First-principles data

Calculations on WMoS4 in P-6m2 (+2.4% uniaxial strain along [11-20]) with r²SCAN+rVV10 yield a computed E_gap of 0.87 eV. When unstrained WMoS4 (alloy, P63/mmc) is measured, the band gap is 1.4 eV (photoluminescence at ambient conditions). Calculations on ordered In₀.₅Ga₀.₂₅Al₀.₂₅N in No. 82 (+1.5% biaxial strain in the (001) plane) with PBE0@PBE yield a computed E_gap of 2.51 eV. Calculations on KSn₂Br₅ in No. 140 with HSE06@PBE yield a computed E_gap of 3.09 eV. With HSE, we obtain for LaYO3 in R-3c a computed E_gap of 5.79 eV.